When silicon dioxide (#82) ((110) plane strained biaxially by +1.5%, remaining dimensions unchanged) is calculated with Tersoff (force field), the strain energy is 3.168 meV/atom and the ⟨σ∥⟩ (tension positive) is 2.036 GPa.
When In5AlN6 (Cm) (+1.5% uniaxial strain along [100]) is calculated with PET-OMAD-S (machine-learned potential), the strain energy is 1.629 meV/atom and the axial stress under uniaxial loading (tensile positive) is 2.371 GPa.
We ran DFT-PBEsol on LiFe₂ZnAs₂ (#51) ((001) plane strained biaxially by +2%, remaining dimensions unchanged) and found that its calculated bandgap is 0.00 eV.
As measured, GaN (P63mc) has a volume of 11.52 Å³/atom (diffraction). When β-gallium(III) nitride is calculated with PBE+D3(BJ)-ATM, the volume per atom is 11.6 Å³ per atom.
When Au₇Ag (#47) (uniaxially strained by +1.5% along [001]) is calculated with PBE+D3(BJ)+SOC, the volume per atom is 17.1 Å³ per atom.
We ran PET-OMat-S (machine-learned potential) on Al₂AsSb (#156) and found that its C44 is 27.20 GPa.
When Hf₃TiO₈ (#10) (+1% equibiaxial strain in (100)) is calculated with MACE-MPA-0 (machine-learned potential), the strain energy is 2.223 meV/atom and the ⟨σ∥⟩ (tension positive) is 2.910 GPa.
When LiAgGa2 (Fm-3m) is calculated with MACE-MPA-0 (machine-learned potential), the VRH shear modulus G is 9.01 GPa, the polycrystalline Young's modulus (Hill) is 25.58 GPa, the C11 is 53.73 GPa, the C12 is 53.11 GPa, the C44 is 28.54 GPa and the Poisson's ratio (Voigt–Reuss–Hill average) is 0.420.
When Th3Pb2 (P4/mbm) is calculated with SevenNet-l3i5 (machine-learned potential), the compression modulus is 73 GPa.
We ran PET-MAD-S 1.6 (machine-learned potential) on Hf₂ZrTiO₈ (#35) (-3% strain along [100], no Poisson relaxation) and found that its strain energy is 16.54 meV/atom and its axial stress under uniaxial loading (tensile positive) is -15.20 GPa.
When In₂SbBi (#99) (under 6 GPa) is calculated with PBE+D3(BJ), the volume per atom is 25.5 Å³ per atom.
We ran PET-OMAD-S (machine-learned potential) on Mg₄SSe₂Te (#8) and found that its E_form is -1.15 eV/atom.
When In₂B₃N₃P₂ (#8) (under 5 GPa) is calculated with GLLB-SC, the orientationally averaged effective hole mass (harmonic average) is 0.624 mₑ.
Measurements on Bi (R-3m) at ambient pressure find a smallest direct gap of 0.01 eV (semimetal, gap at L point, approximate). When rhombohedral Bi (R-3m) (at 3 GPa) is calculated with DFT-PBE, the calculated bandgap is 0.00 eV.
When AuCu₅Sn₆ (#12) (uniaxially strained by +0.5% along [100]) is calculated with DFT-PBEsol, the volume per atom is 19.1 Å³ per atom.
When a free-standing 2D crystal of HfSn₃Se₆S₂ is calculated with DFT (LDA), the EA is 6.05 eV.